Simulation summary

We ran GGA-PBEsol on SrCu2O2 (space group I41/amd) (uniaxial [001] strain of -2%) and found that its volume is 14 Å³/atom.

When Cs2AgTaSe4 (space group Fddd) (uniaxial [010] strain of +2%) is calculated with GGA-PBEsol, the volume is 34 Å³/atom.

When AuAsO4 (space group C2/c) is calculated with r²SCAN, the volume is 15 Å³/atom.

When gadolinium orthogallate (space group R3c) is calculated with MACE-MPA-0 (machine-learned potential), the volume is 12 Å³/atom.

We ran SCAN+rVV10 on tungsten dioxydifluoride (space group Cmcm) and found that its volume is 12 Å³/atom.

When Ba2Sr3Pd (space group Immm) is calculated with r²SCAN, the volume is 51 Å³/atom.

When germanium(II) selenide (space group R-3m) is calculated with r²SCAN+rVV10+SOC, the volume is 24 Å³/atom. In the lab, GeSe (Pnma) shows a volume of 22.57 Å³/atom (diffraction).

We ran DFT-LDA on Na2Bi2O2SSe (space group P4mm) (uniaxial [001] strain of -1.5%) and found that its volume is 18 Å³/atom.

We ran PET-MAD-S 1.6 (machine-learned potential) on BaMgAu2Al2 (space group P-3m1) and found that its volume is 23 Å³/atom.

When Pd5InSb (space group P4/mmm) is calculated with r²SCAN+rVV10, the volume is 17 Å³/atom.

We ran GGA-PBEsol on Hf2ZrPt3Ni3Zn3 (space group Imm2) and found that its volume is 15 Å³/atom.

We ran rigid-ion Morse (force field) on LiNbO3-type magnesium metasilicate (pressurized to 6 GPa) and found that its volume is 9 Å³/atom. Experimentally, MgSiO3 (Pbca) at ambient pressure has a volume of 10.41 Å³/atom (diffraction).